How well do first-principles methods describe CeOCl (P4/nmm)?

Band gap: calculated: DFT (PBE) 0.00 eV; DFT (r2SCAN) 0.69 eV; revTPSS 0.00 eV; r2SCAN+rVV10 0.39 eV; r2SCAN+U 1.29 eV | experiment: 3.05 eV (optical)
Density: calculated: r2SCAN+rVV10 5.66 g/cm³; DFT (r2SCAN) 5.57 g/cm³; DFT (PBE) 5.538 g/cm³; r2SCAN+U 5.55 g/cm³ | experiment: 5.5 g/cm³ (tetragonal)
Lattice constant c: calculated: DFT (PBE) 6.914 Å | experiment: 6.831 Å (powder X-ray diffraction); 6.835 Å; 6.854 Å (diffraction)